Computed values

Formula & Symmetry & Case & Theory & Result & experiment \\
\hline
monoclinic CoTeCl & C2/m & - & r2SCAN+rVV10 & calculated smallest direct gap 0.985 eV & - \\
orthorhombic CsAlTe$_2$ & Immm & 8 GPa & HSE06 & calculated smallest direct gap 2.256 eV & - \\
trigonal lanthanum lutetium oxide & P3m1 & (11$\bar{2}$0) plane strained biaxially by -1.6% & mBJ & calculated smallest direct gap 4.968 eV & unstrained LaLuO3 (perovskite, Pnma): optical gap = 5.6 eV \\
palmierite-type strontium orthovanadate & - & - & GW (G₀W₀@PBE) & calculated smallest direct gap 6.345 eV & band gap = 3.75 eV (powder, UV-vis diffuse reflectance) \\
LiCuIn2Se2S2 & C2 & - & HSE06 & calculated smallest direct gap 1.825 eV; hole mass (harmonic mean over directions) 0.449 m_e & - \\
tetragonal CsRbK$_2$Ca$_4$Bi$_4$ & I4mm & - & r2SCAN & calculated smallest direct gap 1.506 eV & - \\
PbFI & - & two-dimensional structure, uniaxially strained in-plane by +2%, normal to a shortest lattice vector, remaining dimensions unchanged & N12-SX & calculated smallest direct gap 3.635 eV; energy relative to the unstrained cell 1.085 meV/atom; uniaxial stress, positive in tension 0.914 N/m & - \\
orthorhombic AlB$_4$N$_5$ & Imm2 & - & HSE06 & calculated smallest direct gap 4.738 eV; median energy of the optical transitions 12.91 eV & - \\